DFT results

Formula	Space group	Functional	Remark	Calculated band gap [eV]	observed
SrSmAlO4	I4mm	DD-r2SCANH	4f levels left out	6.04	-
Ba2PtGa	R3m	optB86b-vdW	-	0.00	-
B6Ba3Ge2O16	P-1, triclinic	HSE06	-	6.30	-
SrSn2O3	Pcca	DD-RSH-CAM with spin-orbit coupling	-	3.48	-
K2O4Ru	Pnma, orthorhombic	HSE06	-	2.66	-
CaGe3Se4	Pm, monoclinic	G0W0 with spin-orbit coupling	-	0.98	-
BeMgP4Si2	C2, monoclinic	an optimally tuned hybrid	-	2.18	-
CPdZr3	Cmcm, orthorhombic	HSE06	-	0.00	-
Cd3S4Zn	P-43m, cubic	HSE06	-	2.31	-
akimotoite (MgO3Si)	-	HSE06	-	8.19	MgO3Si (enstatite, Pbca): band gap 8.8 eV (300 K, normal-incidence specular reflectance)
Pb15Tm8CdSb8O48	P1	r2SCANh	4f levels left out	4.00	-
cation-ordered wurtzite N4WZn3	-	HSE06	-	3.83	band gap 4.0 eV (powder, diffuse reflectance)
Li2N2Sn	P-3m1, trigonal	HSE06	-	3.18	-
Mg2Ni3O8	C2/m, monoclinic	HSEsol	-	2.70	-
Ga7Li2	Cm, monoclinic	r2SCAN	-	0.21	-
Ba2Ge2MgO7	P-42_1m, tetragonal	HSE06	-	5.48	-